{"compound": "Br2INa", "space_group": "No. 194", "method": "HISS", "volume [Å³ per atom]": 37.8}
{"compound": "ordered Cs0.5Na0.5SnCl3", "space_group": "No. 146", "method": "GGA-PBEsol", "energy of formation [eV per atom]": -1.42}
{"compound": "Nb2Zn", "space_group": "No. 129", "method": "LDA", "volume [Å³ per atom]": 16.2}
{"compound": "AsCa2MgSb", "space_group": "No. 36", "system": "under 2 GPa pressure", "method": "r²SCAN", "static permittivity": 14.3}
{"compound": "ferroelectric LN", "space_group": "No. 161", "measured": "volume 10.62 Å³/atom (300 K, diffraction)", "method": "GGA-PBEsol", "volume [Å³ per atom]": 10.5}
{"compound": "Ge2LaPtSi", "space_group": "No. 107", "method": "AM05", "density of states within about 0.2 eV of the Fermi level [states/eV per atom]": 0.270}
{"compound": "Zn5S4Te", "space_group": "I-4", "method": "GGA-PBEsol", "volume [Å³ per atom]": 20.7}
{"compound": "FrI2K", "space_group": "No. 166", "system": "biaxial ε∥ = +1.5%, (0001) plane", "method": "vdW-DF-cx", "volume [Å³ per atom]": 51.8}
{"compound": "In2Pd", "space_group": "No. 123", "method": "optB88-vdW", "density of states within about 0.2 eV of the Fermi level [states/eV per atom]": 0.373, "mean Fermi velocity [10⁵ m/s]": 9.941}
{"compound": "RhSbO4", "space_group": "Cmmm", "method": "PBEsol+DMFT", "largest lasting moment of a d shell in the paramagnet [μB]": 0.000, "largest instantaneous moment of a d shell [μB]": 1.006}
{"compound": "B1 strontia", "system": "biaxial ε∥ = -0.8%, (001) plane", "measured": "unstrained SrO (cubic, Fm-3m): density 5.1 g/cm³ (298 K)", "method": "r²SCAN", "density [g/cm³]": 5.069, "mean distance to the nearest neighbour [Å]": 2.559, "shortest distance from O to its first shell of neighbours [Å]": 2.559, "longest distance from O to its first shell of neighbours [Å]": 2.591, "strain normal to the (001) plane [%]": 0.434}
{"compound": "Cu7Rh", "space_group": "No. 225", "method": "GGA-PBEsol", "bulk modulus [GPa]": 182}
{"compound": "Ge2Ni6Si", "space_group": "No. 189", "method": "optPBE-vdW", "remark": "doubtful: it relaxed to a cell whose proportions differ from the given one's by over 8%", "density of states within about 0.2 eV of the Fermi level [states/eV per atom]": 0.323}
{"compound": "BiIr2SbTi2", "space_group": "No. 115", "system": "fixed Hf2Ir2BiSb cell", "method": "PET-OMAD-S (machine-learned potential)", "lowest optical phonon at the zone centre (negative if imaginary) [cm⁻¹]": 58.68}
{"compound": "TaVGe", "space_group": "Imma", "method": "N12", "density of states within about 0.2 eV of the Fermi level [states/eV per atom]": 0.737}
{"compound": "Ag4Au", "space_group": "No. 87", "system": "under 10 GPa pressure", "method": "r²SCAN", "change in volume [%]": -6.974}